Simulation summary

Q: What does r²SCAN give for Mn2 Sc1 [Fd3̄m] (remark: doubtful: the run may have ended in a false, metastable or unconverged electronic or spin state)?
A: The total magnetic moment per atom is 0.6 μB/atom.

Q: What does r²SCAN give for Na₂O (sodium monoxide) [Fd3̄m] (-2% (111) biaxial strain)?
A: The volume is 40 Å3/atom.
Experiment gives unstrained Na2O (Fm-3m) a volume of 14.25 Å³/atom (diffraction).

Q: What does GGA-PBEsol give for Pt3 Se4 [R3̄m] (at 1 GPa)?
A: The density of states within about 0.2 eV of the Fermi energy is 0.329 states/eV per atom.

Q: What does PET-OMat-S+D3(BJ) (machine-learned potential) give for Ag1 Cu1 Hg1 S4 Si1 [I4̄]?
A: The volume is 20 Å3/atom.

Task: estimate the HSE result for Ag₂Se (disilver selenide) [Cmcm] (lattice fixed to that of Ag₂S) (remark: doubtful: it relaxed to a cell whose proportions differ from the given one's by over 8%).
Answer: K0 31 GPa

Q: What does r²SCAN give for Cu2 Hg1 Pb1 S3 Se1 [Cm]?
A: The calculated band gap is 0.0 eV.

Q: What does HSE give for TiPt2Al [P4/mmm]?
A: The calculated band gap is 0.0 eV.

Task: estimate the evGW0@r2SCAN result for stannite Cu₂ZnSiTe₄ (+3% (110) biaxial strain).
Answer: calculated band gap 0.5 eV
As measured, unstrained Cu2ZnSiTe4 (tetragonal, I-42m) has a band gap of 1.47 eV.